A15 Mo3Ga (space group Pm-3n) | MACE-MPA-0 (machine-learned potential) | average volume per atom: 15.4 Å³/atom; vs observed: volume 15.05 Å³/atom (2 K, diffraction)
GaYN₂ (space group P4̄m2, No. 115), at 7.5 GPa | DFT-r2SCAN | average volume per atom: 14.0 Å³/atom
antifluorite rubidium sulfide (space group Fm3̄m, No. 225) | GW (G0W0 from PBE) | calculated band gap: 3.59 eV
CV₂ (space group P3̄m1, No. 164) | PET-OMAD-S (machine-learned potential) | average volume per atom: 10.6 Å³/atom; vs observed: CV2 (Pbcn): volume 10.99 Å³/atom (diffraction)
lithium zinc thiophosphate (LiZnPS₄) (space group I4̄, No. 82) | DFT-PBEsol | softest optical mode frequency at q = 0 (negative if unstable): 79.18 cm^-1 | direction-averaged lattice contribution to the thermal conductivity at 300 K: 3.846 W/(m K) | 300 K lattice thermal conductivity (LTC) transverse to the c axis: 3.542 W/(m K) | lattice thermal conductivity κL along c at 300 K: 4.453 W/(m K) | κl,avg (300 K, no isotope scattering): 3.877 W/(m K)
Ir₂AgNi (space group P4/mmm, No. 123) | DFT (LDA) (remark: without LO-TO splitting) | maximum zone-center phonon frequency (no LO-TO splitting): 246 cm^-1
WTiN (space group P3m1, No. 156) | PET-OMat-S (machine-learned potential) | elastic constant C44: 92.25 GPa | ν_VRH: 0.297 | isotropic aggregate VP: 5.897 km s⁻¹ | S-wave velocity of the polycrystalline material: 3.167 km s⁻¹ | ΘD (elastic): 456.6 K
ordered AlP₀.₇₅As₀.₂₅ (space group P4̄m2, No. 115) | DFT-PBEsol | εs: 10.8
face-centered tetragonal indium, at 1.5 GPa | DFT-PBE | basal-plane ρλ: 7.003 10⁻¹⁶ Ω m² | out-of-plane (c-axis) ρλ product: 7.692 10⁻¹⁶ Ω m²
Li2O (space group Fm-3m), at 2 GPa | RPBE | average volume per atom: 8.6 Å³/atom; vs observed: Li2O (Fm-3m) at ambient pressure: volume 8.22 Å³/atom (diffraction)
SnAuAg (space group R3m, No. 160) | PET-MAD-S 1.6 (machine-learned potential) | softest optical mode frequency at q = 0 (negative if unstable): 61.25 cm^-1
hcp Ru (space group P63/mmc), at 3 GPa | EAM (force field) (remark: without LO-TO splitting) | maximum zone-center phonon frequency (no LO-TO splitting): 314 cm^-1